DFT results

tetragonal NaLaTc$_2$O$_8$ (I$\bar{4}$, tetragonal) / r2SCAN meta-GGA / net magnetic moment μ: 0.0 μB/atom
triclinic KTl$_2$MnBr$_6$ (P$\bar{1}$, triclinic) / r²SCAN+U+rVV10 / net magnetic moment μ: 0.4 μB/atom
Ba2YbCu3O7 (Pmmm) / r2SCAN meta-GGA / net magnetic moment μ: 0.0 μB/atom
rhombohedral Sr$_3$IrO$_6$ (R$\bar{3}$, rhombohedral) / r2SCAN meta-GGA / net magnetic moment μ: 0.0 μB/atom
monoclinic K$_3$AgCo$_2$F$_9$ (C2/m, monoclinic) / r²SCAN+U / net magnetic moment μ: 0.0 μB/atom
MnCoSb (P4/nmm) / r2SCAN meta-GGA / net magnetic moment μ: 1.7 μB/atom; vs lab value: MnCoSb (Fm-3m): saturation moment per atom = 1.333 μB (magnetization)
Zr8MoSn2 (Immm) / r2SCAN meta-GGA / net magnetic moment μ: 0.0 μB/atom
CuMn2O4 (Imma) / r²SCAN+U / net magnetic moment μ: 1.0 μB/atom
tetragonal GdNi$_4$As$_2$ (P4$_2$/mnm, tetragonal) / r2SCAN meta-GGA / net magnetic moment μ: 0.0 μB/atom
monoclinic MnGeO$_2$ (P2$_1$, monoclinic) / r²SCAN+U+rVV10 / net magnetic moment μ: 0.0 μB/atom
cubic Gd$_3$SiI$_3$ (I4$_1$32, cubic) / r²SCAN+rVV10 / net magnetic moment μ: 0.0 μB/atom
CaLa3Ir (P-1) / r2SCAN meta-GGA / net magnetic moment μ: 0.1 μB/atom
monoclinic K$_2$VCl$_4$F$_2$ (C2/m, monoclinic) / r²SCAN+U+rVV10 / net magnetic moment μ: 0.0 μB/atom
orthorhombic Mn$_3$PdP$_2$ (Pmc2$_1$, orthorhombic) / r2SCAN meta-GGA / net magnetic moment μ: 0.8 μB/atom
Sr3MnBr8 (C222) / r²SCAN+U+rVV10 / net magnetic moment μ: 0.4 μB/atom
MnAuS2 (R-3m) / r2SCAN meta-GGA / net magnetic moment μ: 1.0 μB/atom
GdAgZnP2 (P3m1) / r2SCAN meta-GGA / net magnetic moment μ: 0.0 μB/atom
tetragonal La$_2$CoCuN (P4/mmm, tetragonal) / r2SCAN meta-GGA / net magnetic moment μ: 0.0 μB/atom
Ce7O12 (R-3) / r²SCAN+U / net magnetic moment μ: 0.2 μB/atom
tetragonal KBa$_2$Cr$_2$F$_{11}$ (I4/mmm, tetragonal) / r²SCAN+U / net magnetic moment μ: 0.0 μB/atom
trigonal YAcPuO$_6$ (P$\bar{3}$1c, trigonal) / r²SCAN+U / net magnetic moment μ: 0.2 μB/atom
hexagonal Sr$_2$NiAgAs$_2$ (P$\bar{6}$m2, hexagonal) / r2SCAN meta-GGA / net magnetic moment μ: 0.0 μB/atom
tetragonal CrRh$_5$Zn$_4$ (P4/mmm, tetragonal) / r2SCAN meta-GGA / net magnetic moment μ: 0.0 μB/atom
cubic Sc$_7$Bi (Fm$\bar{3}$m, cubic) / r2SCAN meta-GGA / net magnetic moment μ: 0.4 μB/atom
monoclinic La$_8$FeAg$_2$ (C2/m, monoclinic) / r2SCAN meta-GGA / net magnetic moment μ: 0.0 μB/atom
tetragonal MnAuPaO$_6$ (P4$_2$nm, tetragonal) / r²SCAN+U / net magnetic moment μ: 0.0 μB/atom
hexagonal LaCo$_3$B$_2$ (P6/mmm, hexagonal) / r2SCAN meta-GGA / net magnetic moment μ: 0.0 μB/atom
monoclinic Ag$_3$CuF$_7$ (Cm, monoclinic) / r2SCAN meta-GGA / net magnetic moment μ: 0.3 μB/atom
monoclinic CrHfSe$_4$ (C2/m, monoclinic) / r²SCAN+rVV10 / net magnetic moment μ: 0.4 μB/atom
tetragonal FeIr (I4$_1$/amd, tetragonal) / r2SCAN meta-GGA / net magnetic moment μ: 0.0 μB/atom
Na2LiVF6 (P21/c) / r²SCAN+U / net magnetic moment μ: 0.2 μB/atom
monoclinic Y$_2$Cu$_2$O$_5$ (C2/m, monoclinic) / r2SCAN meta-GGA / net magnetic moment μ: 0.0 μB/atom